Task: estimate the HSE06 result for tetragonal PdK2I6 (space group #87).
Answer: computed least direct gap 0.94 eV

Task: estimate the r2SCAN+rVV10 result for FeF$_2$·2H$_2$O (space group C2/m).
Answer: net magnetic moment 0.00 μB per atom

Task: estimate the PBE result for Cs$_5$GdS$_4$ (space group P-42m).
Answer: formation energy -1.23 eV per atom

Task: estimate the r2SCAN result for TiNbIr$_3$Zn (space group P4/nmm).
Answer: density 14.75 g/cm³, energy above competing phases 6 meV/atom, cohesive energy 6.38 eV/atom and states at Fermi level 0.42 per eV per atom

Q: What does r2SCAN+rVV10 give for VCl$_3$ (space group R-3c)?
A: The largest atomic moment is 1.77 μB, the magnetisation is 0.28 T, the size of the spin polarisation at Fermi level is 100 % and the lead of parallel spins over the best other order is 27.7 meV per magnetic atom.

Q: What does r2SCAN give for CaCo2RuB2 (space group Cmmm)?
A: The net magnetic moment is 0.00 μB per atom.

Q: What does PBE give for CsH$_4$BO$_4$ (space group I-4)?
A: The volume is 12.8 Å³ per atom.

Q: What does r2SCAN give for CaCu$_2$O$_4$ (space group I4$_1$/a)?
A: The net magnetic moment is 0.00 μB per atom.

Q: What does r2SCAN give for EuMg$_2$F$_6$ (space group Fm-3m)?
A: The formation energy is -3.85 eV per atom.

When NbN (hexagonal epsilon-NbN, P63/mmc) is measured, the bulk modulus is 360 GPa (powder, synchrotron XRD in diamond-anvil cell).
Q: What does r2SCAN give for NbN (space group P-62m)?
A: The bulk modulus is 300 GPa.

Task: estimate the PBE result for Cs$_5$BrCl$_4$ (space group Cmm2).
Answer: density 1.86 g/cm³, energy above competing phases 60 meV/atom and cohesive energy 2.98 eV/atom

Task: estimate the r2SCAN+rVV10 result for NaTlGa2S4 (space group P4/mcc).
Answer: volume 21.6 Å³ per atom

Task: estimate the PBE result for Li$_2$IBr (space group R3).
Answer: computed least direct gap 4.54 eV

Task: estimate the r2SCAN result for MoPt2Si3 (space group Pmc21).
Answer: net magnetic moment 0.00 μB per atom

Q: What does HSE06 give for CsNaGeF$_6$ (space group F-43m)?
A: The computed band gap is 8.39 eV.

Q: What does a study of an altermagnet's splitting in HSE06 (with r2SCAN+U's k-mesh correction) give for RbCoO$_2$ (space group P2$_1$/c) (remark: from a coarse k-mesh)?
A: The mean altermagnetic splitting in HSE06 is 0.020 eV.

Q: What does r2SCAN+rVV10 give for NaMn(OH)$_4$ (space group P-1)?
A: The volume is 8.9 Å³ per atom.

Task: estimate the PBE result for NaLa$_2$Sb$_4$ (space group P-4m2).
Answer: volume 33.4 Å³ per atom

Task: estimate the r2SCAN result for VNiP (space group P-62m).
Answer: density 6.67 g/cm³, energy above competing phases 6 meV/atom and states at Fermi level 0.49 per eV per atom

Task: estimate the r2SCAN result for NaPH$_2$ (space group P4$_2$/mnm).
Answer: density 1.27 g/cm³ and cohesive energy 2.51 eV/atom

Task: estimate the r2SCAN result for ScPd$_6$Bi (space group Fm-3m).
Answer: shear modulus 56 GPa and Young's modulus 148 GPa

Q: What does r2SCAN+rVV10 give for Cs$_6$NaSbPo (space group P-6)?
A: The density is 3.53 g/cm³ and the cohesive energy is 1.83 eV/atom.

When Ce2O3 (P-3m1) is measured, the bulk modulus is 111 GPa (powder, high-pressure X-ray diffraction).
Task: estimate the r2SCAN result for A-type Ce$_2$O$_3$.
Answer: bulk modulus 125 GPa

Q: What does r2SCAN give for NaV$_2$F$_6$ (space group P4$_2$/mnm)?
A: The formation energy is -3.19 eV per atom.

Q: What does r2SCAN+rVV10 give for La$_4$Cu$_2$Fe$_2$O$_{11}$ (space group Pm)?
A: The density is 6.87 g/cm³, the energy above competing phases is 56 meV/atom and the cohesive energy is 6.11 eV/atom.

Q: What does r2SCAN+rVV10 give for Ba3Ca3InBi2 (space group P-62m)?
A: The volume is 38.3 Å³ per atom.

Q: What does r2SCAN give for SrNi$_4$PtSi$_3$ (space group Cmcm)?
A: The formation energy is -0.65 eV per atom.

Q: What does r2SCAN give for BaZnAl (space group Imm2)?
A: The density is 4.68 g/cm³, the energy above competing phases is 53 meV/atom, the cohesive energy is 2.59 eV/atom and the states at Fermi level is 0.56 per eV per atom.

Q: What does r2SCAN+U give for CdNi$_2$F$_7$ (space group C2/c)?
A: The lead of parallel spins over the best other order is -12 meV per magnetic atom.

Q: What does DD-r2SCANH with spin-orbit coupling give for Ag$_2$TeSe$_2$S (space group Cc)?
A: The excess of the least direct gap over the band gap by DD-r2SCANH is 0.07 eV.

Task: estimate the r2SCAN result for 1H-CaAlSi.
Answer: density 2.36 g/cm³, energy above competing phases -3 meV/atom, cohesive energy 3.89 eV/atom and states at Fermi level 0.32 per eV per atom

Q: What does r2SCAN+U give for Mn$_3$F$_7$ (space group Cc)?
A: The largest altermagnetic splitting is 0.19 eV, the mean altermagnetic splitting is 0.036 eV and the lead of the best altermagnetic order over the best other is 7.5 meV per magnetic atom.